1. cubic Cs$_2$F$_6$Si (space group #225), +2% [111] uniaxial strain: DFT-PBEsol (remark: without LO-TO splitting) highest Γ-point phonon frequency 703 cm⁻¹ [experimental value: unstrained Cs2F6Si (Fm-3m): highest zone-centre phonon = 723 cm⁻¹ (powder, infrared absorption in Nujol mull)]